Calculated properties

Measurements on Ga0.5Al1.5O3 (alloy, R-3c) find a band gap of 7.88 eV (film, XPS energy-loss onset).
Task: estimate the HSE06 result for ordered Ga0.5Al1.5O3 (R3).
Answer: calculated VBM–CBM gap 6.8 eV

Q: What does BEEF-vdW give for Bi1 Cs3 O8 V2 (P-3m1)?
A: The calculated VBM–CBM gap is 3.5 eV.

Q: What does DD-RSH-CAM with spin-orbit coupling give for Ag1 Bi1 Cl2 S1 (Cmcm)?
A: The calculated VBM–CBM gap is 2.1 eV.

Task: estimate the HSE06 result for Mg2Au3PaO6 (P6322).
Answer: calculated VBM–CBM gap 3.1 eV

Task: estimate the r2SCAN+rVV10 result for Ge1 V1 Zr1 (I4/mmm).
Answer: calculated VBM–CBM gap 0.0 eV

Experiment gives YbCu4Ag (F-43m) a band gap of 0 eV (a metal, no gap).
Task: estimate the r2SCAN result for YbCu4Ag (F-43m).
Answer: calculated VBM–CBM gap 0.0 eV

Task: estimate the HSE06 result for Li2PbF6 (lithium hexafluoroplumbate(IV)) (R-3).
Answer: calculated VBM–CBM gap 5.3 eV

Q: What does HSE06 give for Bi2 Hg1 O6 Ti1 (R3)?
A: The calculated VBM–CBM gap is 3.4 eV.